DFT results

compound, space group, system, measured, theory, remark, calculated lowest direct band-gap energy E_dir [eV]
ZnCd3SeTe3, "R3m, No. 160", -0.75% biaxial strain parallel to (10-10), -, DFT-PBEsol, -, 0.375
magnesium germanium nitride, "P63/mmc, No. 194", -, "MgGeN2 (Pna21): band gap 4.28 eV (film, optical transmittance)", PBEsol+SOC, -, 0.304
orthorhombic SnWO4, -, "+1.5% (001) biaxial strain, out-of-plane dimension fixed", "unstrained SnWO4 (β, cubic, P213): band gap 2.6 eV", DFT-HSE06, doubtful: two programs disagree under PBEsol, 2.593
PbY2CdO6, "R3, No. 146", -, -, DFT-HSE06, -, 2.950